Computed values

At the DFT-PBEsol level, tetragonal NaLaPb2O6 [P4/mmm, no. 123] shows a GH of 48.31 GPa, a VRH-averaged elastic modulus E of 127.7 GPa, an elastic stiffness coefficient c11 of 218.0 GPa, an elastic stiffness coefficient c12 of 61.09 GPa, an elastic stiffness coefficient c13 of 74.45 GPa and an elastic stiffness coefficient c33 of 216.2 GPa. At the DFT-PBEsol level, trigonal CdPb2SeTe2 [P3m1, no. 156] shows a me* of 0.43 m_0. At the DFT-PBEsol level, B20 cobalt monosilicide (+1.2% biaxial strain in the (001) plane) (remark: without LO-TO splitting) shows a highest-frequency Γ mode without LO–TO splitting of 434 1/cm. Measurements on unstrained CoSi (P213) find a highest zone-centre phonon of 420 cm⁻¹ (single crystal, infrared reflectivity). At the DFT-PBEsol level, tetragonal Li2BaTa2O7 [I4/mmm, no. 139] (+0.75% uniaxial strain along [110]) shows a me* of 0.42 m_0. At the DFT (LDA) level, orthorhombic Sc4InN5 [Immm, no. 71] (-0.8% biaxial strain in the (010) plane) shows an average volume per atom of 11.1 Å3/atom. According to DFT-PBE, a nanosheet of YCI (+2.4% biaxial strain in its plane) has a DOS within ~0.2 eV of EF of 0.305 states/eV per atom, a strain energy of 7.363 meV per atom and a mean in-plane 2D stress (positive = tensile) of 2.055 N/m. According to AM05, tetragonal Tl2ClBr [P4mm, no. 99] (on the lattice of Cs2ClBr) has a calculated direct gap Eg,dir of 2.714 eV. At the SevenNet-l3i5 (machine-learned potential) level, rhombohedral AuAg2NiIn [R3m, no. 160] shows an average volume per atom of 17.7 Å3/atom. At the DFT-r2SCAN level, rocksalt magnesium selenide shows a bulk elastic modulus of 67 GPa. In the lab, it shows a bulk modulus of 62.8 GPa (powder, energy-dispersive X-ray diffraction under pressure). According to DFT-PBEsol, trigonal Ga3AlP3Sb [P3m1, no. 156] has a GH of 36.07 GPa, a VRH-averaged elastic modulus E of 92.59 GPa, an elastic stiffness coefficient c11 of 117.5 GPa, an elastic stiffness coefficient c12 of 55.71 GPa, an elastic stiffness coefficient c13 of 33.73 GPa and an elastic stiffness coefficient c33 of 161.8 GPa. At the PBEsol+U level, calcite-type manganese carbonate shows a largest local magnetic moment (spin contribution) of 4.649 μ_B. In the lab, MnCO3 (R-3c) shows an ordered moment of 5 μB (calcite, for Mn). According to DFT (LDA), 2H-copper gallium oxide (+1% biaxial strain in the (11-20) plane, other dimensions held) has a strain energy of 3.276 meV per atom and an average in-plane stress (tensile positive) of 5.011 GPa. At the DFT-PBEsol level, wurtzite AlN [P63mc] (+0.5% biaxial strain in the (0001) plane) (remark: without LO-TO splitting) shows a highest-frequency Γ mode without LO–TO splitting of 711 1/cm. In experiments on AlN (F-43m), the highest zone-centre phonon is 646 cm⁻¹ (film, infrared spectroscopic ellipsometry). According to DFT-PBE, rhombohedral RbNaF2 [R-3m, no. 166] (on the lattice of CsNaF2) has a mean nearest-neighbour (NN) spacing of 2.657 Å and a mean Rb-site bond distance (CN = 6) of 2.866 Å. At the PET-OMat-S (machine-learned potential) level, Li2CoMnO4 [I-4m2] shows an average volume per atom of 8.9 Å3/atom. At the DFT-PBEsol level, trigonal SnSi4C5 [P3m1, no. 156] (+1.5% biaxial strain in the (0001) plane) shows an average volume per atom of 11.7 Å3/atom.